{"compound": "Zr3GaC", "space_group": "Cmcm", "method": "HSE", "calculated electronic band gap [eV]": 0.00}
{"compound": "Sc2IrCu", "space_group": "P4/mmm", "system": "neutral iridium vacancy, relative to the pure elements, supercell of 32 atoms", "method": "optB88-vdW", "remark": "doubtful: it includes the strain energy of another functional's geometry", "formation enthalpy [eV]": 2.65}
{"compound": "Mg2Pb3S5", "space_group": "C2/m", "system": "bismuth-for-magnesium substitution, 1 out of 6", "method": "r²SCAN", "cell parameter a [angstrom]": 6.855, "b-axis length [angstrom]": 3.968, "c lattice constant [angstrom]": 17.43, "mean distance between the dopant and its 6 nearest neighbours [angstrom]": 2.821, "change in average atomic volume [%]": 2.386}
{"compound": "BaCuAs", "space_group": "P6_3/mmc", "method": "SG4", "near-Fermi-level density of states (DOS, window half-width ≈ 0.4 eV) [states/eV per atom]": 0.183}
{"compound": "(11-20) RbCrSe2 surface", "space_group": "P-3m1", "system": "5.7 Å thin film", "method": "HSEsol", "remark": "doubtful: the run may have ended in a false, metastable or unconverged electronic or spin state", "calculated electronic band gap [eV]": 0.58}
{"compound": "(010) InGa2BAs4 surface", "space_group": "Cm", "system": "5.9 Å thin film", "method": "HSE03", "calculated electronic band gap [eV]": 0.48}
{"compound": "Pb7Se6Te", "space_group": "R-3m", "system": "neutral lead vacancy (site 1 of 4), 42 atoms/cell", "method": "HSE", "calculated widest band gap in the vicinity of the Fermi level [eV]": 0.723, "calculated E_LUMO − E_HOMO [eV]": 0.000}
{"compound": "Y2CBr2", "space_group": "R-3m", "system": "2D sheet, 3 layers thick", "method": "r2SCAN+D3(BJ)", "CBM effective mass [m₀]": 0.37}
{"compound": "Mn2CoS5O", "space_group": "Cm", "method": "r2SCAN+rVV10", "formation energy from the elements [eV/atom]": -0.81}
{"compound": "La2NiTiO6", "space_group": "R-3", "method": "HISS", "remark": "not the ground state", "maximum spin magnetic moment on a single atom [μ_B]": 1.760, "lab value": "La2NiTiO6 (P21/c): ordered moment = 2.05 μB (for Ni, 1.5 K, neutron powder diffraction)"}
{"compound": "Y3GeTe2", "space_group": "C2/m", "method": "HSE", "remark": "doubtful: it includes the strain energy of another functional's geometry", "formation energy from the elements [eV/atom]": -1.51}
{"compound": "(110) Zr2NbRh surface", "space_group": "P4/mmm", "system": "9.3 Å thin film", "method": "HSE", "WF [eV]": 4.08}